Simulation summary

According to r²SCAN, BaPa2O6 (P-31m) has a crystallographic density D$_x$ of 6.89 g/cm3 and an energy of cohesion of 7.24 eV atom⁻¹.
According to r²SCAN, Sr$_2$WO$_5$ (P2$_1$/m, no. 11) has a calculated band-gap energy of 3.16 eV. In the lab, Sr2WO5 (Pna21) shows a band gap of 4.0 eV (powder, UV-vis diffuse reflectance).